LiGa$_{2}$SbSe$_{2}$ (P6$_{3}$mc); HSE06; calculated least direct gap: 2.00 eV
antifluorite K$_{2}$S; HSE06; calculated least direct gap: 3.57 eV
Sr$_{3}$SnSe$_{4}$ (strontium tin selenide) (I$\bar{4}$3m); HSE06; calculated least direct gap: 2.86 eV; calculated band gap with spin-orbit coupling: 2.64 eV
MgBeSe$_{2}$ (magnesium beryllium selenide) (I$\bar{4}$2d); HSE06; calculated least direct gap: 3.62 eV; calculated band gap with spin-orbit coupling: 3.49 eV
GaAlO$_{3}$ (gallium aluminum oxide) (R$\bar{3}$); HSE06+D3; calculated least direct gap: 6.44 eV; calculated band gap with spin-orbit coupling: 6.31 eV; density: 5.42 g/cm³; energy above competing phases: 8 meV/atom [measured: GaAlO3 (alloy, R-3c): band gap = 6.45 eV (film, XPS energy-loss onset)]
Cs$_{2}$Ag$_{3}$Cu$_{3}$Ge$_{8}$Si$_{6}$S$_{24}$ (R3); HSE06; calculated least direct gap: 2.81 eV; calculated band gap with spin-orbit coupling: 2.76 eV
hexagonal Dy$_{2}$O$_{3}$; r2SCAN (remark: 4f levels left out); calculated least direct gap: 5.11 eV [measured: Dy2O3 (Ia-3): band gap = 4.8 eV]
Ba$_{2}$GaTaO$_{6}$ (barium gallium tantalum oxide) (Fm$\bar{3}$m); HSE06; calculated least direct gap: 5.58 eV; calculated band gap with spin-orbit coupling: 5.48 eV; density: 7.91 g/cm³; energy above competing phases: 6 meV/atom
Sc$_{4}$Se$_{5}$S (F222); HSE06; calculated least direct gap: 1.46 eV
VO(AsO$_{4}$)·2H$_{2}$O (Pc); HSE06; calculated least direct gap: 4.05 eV; calculated band gap with spin-orbit coupling: 3.96 eV
Cs$_{2}$PtTe$_{2}$S (P2$_{1}$/m); HSE06; calculated least direct gap: 1.65 eV; calculated band gap with spin-orbit coupling: 1.41 eV
CaPbO3 (Pnma); HSE06; calculated least direct gap: 1.76 eV; calculated band gap with spin-orbit coupling: 1.75 eV; density: 7.24 g/cm³; energy above competing phases: 26 meV/atom
HgAsP (R3m); HSE06; calculated least direct gap: 1.57 eV; calculated band gap with spin-orbit coupling: 0.79 eV
In$_{4}$GaTe$_{5}$ (indium gallium telluride) (Cmcm); HSE06; calculated least direct gap: 1.15 eV; calculated band gap with spin-orbit coupling: 0.90 eV
Ag$_{2}$HgGeS$_{4}$ (Pc); HSE06; calculated least direct gap: 1.58 eV; calculated band gap with spin-orbit coupling: 1.57 eV; density: 5.47 g/cm³; energy above competing phases: -15 meV/atom [measured: Ag2HgGeS4 (orthorhombic): density = 5.629 g/cm³ (calculated from X-ray cell)]
KAlTe$_{2}$ (potassium aluminum telluride) (I4/mcm); r2SCAN; calculated least direct gap: 2.21 eV
Pb3O2(OH)2·H2O (P42/nmc); HSE06; calculated least direct gap: 4.04 eV
AgNbO$_{3}$ (silver niobium oxide) (R3c); r2SCAN; calculated least direct gap: 2.51 eV [measured: AgNbO3 (Pbcm): optical gap = 2.8 eV (roughly, at an unstated temperature, by optical absorption, on a polycrystal)]
SiC (P$\bar{6}$m2); HSE06; calculated least direct gap: 2.77 eV; density: 3.21 g/cm³; energy above competing phases: 67 meV/atom [measured: SiC (3C, F-43m): smallest direct gap = 5.8 eV (X5v-X1c critical point transition, assigned with band calculation, reflectivity); SiC (alpha, wurtzite, P63mc): density = 3.21 g/cm³ (300 K)]
β-CuI (P$\bar{3}$m1); HSE06; calculated least direct gap: 2.97 eV [measured: CuI (sphalerite, F-43m): band gap = 2.95 eV (298 K, direct)]
ZnAl$_{2}$SnP$_{4}$ (zinc aluminum tin phosphide) (I$\bar{4}$); HSE06; calculated least direct gap: 2.16 eV
orthorhombic CsSnBr$_{3}$ (Pnma); HSE06+D3; calculated least direct gap: 1.22 eV; calculated band gap with spin-orbit coupling: 0.89 eV; density: 4.35 g/cm³; energy above competing phases: -1 meV/atom
Cs$_{6}$SbTe$_{5}$O$_{11}$F$_{7}$ (P$\bar{1}$); HSE06; calculated least direct gap: 5.06 eV; calculated band gap with spin-orbit coupling: 5.01 eV
Bi(TeO3)Cl (Pnma); HSE06; calculated least direct gap: 4.84 eV
Ca$_{6}$Y$_{2}$O$_{9}$ (calcium yttrium oxide) (P$\bar{3}$1m); HSE06; calculated least direct gap: 5.74 eV
HgZnO$_{2}$ (mercury zinc oxide) (R$\bar{3}$m); HSE06; calculated least direct gap: 2.31 eV
Mg$_{11}$Al$_{6}$Ti$_{6}$O$_{32}$ (magnesium aluminum titanium oxide) (R32); HSE06; calculated least direct gap: 5.27 eV; density: 3.59 g/cm³; energy above competing phases: 25 meV/atom
FeScSi$_{2}$O$_{7}$ (C2); r2SCAN+U; calculated least direct gap: 2.93 eV
Ba$_{2}$CoO$_{4}$ (barium cobalt oxide) (P2$_{1}$/c); r2SCAN+U; calculated least direct gap: 1.81 eV
MgAl$_{3}$SnN$_{5}$ (magnesium aluminum tin nitride) (I$\bar{4}$); HSE06; calculated least direct gap: 3.41 eV
BiSbS$_{4}$ (Cmc2$_{1}$); HSE06; calculated least direct gap: 1.67 eV
MgHfN$_{2}$ (magnesium hafnium nitride) (I4$_{1}$/amd); HSE06; calculated least direct gap: 1.79 eV; calculated band gap with spin-orbit coupling: 1.73 eV; density: 8.59 g/cm³; energy above competing phases: -148 meV/atom